Simulation summary

stannite CZGSe, uniaxial [110] strain of +3%, laterally clamped by HSE06 hybrid DFT => calculated smallest valence-to-conduction band gap at the same k-point 0.729 eV, strain energy 6.694 meV per atom, uniaxial stress σ (positive in tension) 3.228 GPa; vs experiment: unstrained Cu2ZnGeSe4 (I-4): band gap 1.38 eV (powder, diffuse reflectance)
Cs3TeO3F3 (R3) by r2SCAN0 => calculated smallest valence-to-conduction band gap at the same k-point 5.858 eV
Sr4NbSb3O14 (Cm), +2% biaxial strain in the (001) plane, other dimensions held by HSE06 hybrid DFT => calculated smallest valence-to-conduction band gap at the same k-point 2.006 eV
Ga4AlBAs6 (P3m1), with the lattice vectors of Ga4AlBP6 by GW (G0W0@HSE06) => calculated smallest valence-to-conduction band gap at the same k-point 1.227 eV
Cd4HgZnSe6 (P3m1) by B3LYP => calculated smallest valence-to-conduction band gap at the same k-point 1.401 eV
Mg8SeTe7 (Pmm2), uniaxial strain ∥ [010]: +4.5% by HSE06 hybrid DFT => calculated smallest valence-to-conduction band gap at the same k-point 2.913 eV, orientationally averaged effective hole mass (harmonic average) 0.453 m_e, strain energy 7.416 meV per atom, uniaxial stress σ (positive in tension) 1.595 GPa
Rb2MgCdF6 (Fm-3m), (001)-plane biaxial strain: -2% by r2SCANh => calculated smallest valence-to-conduction band gap at the same k-point 7.010 eV
KNaBeGeCl6 (R3) by rSCAN => calculated smallest valence-to-conduction band gap at the same k-point 4.704 eV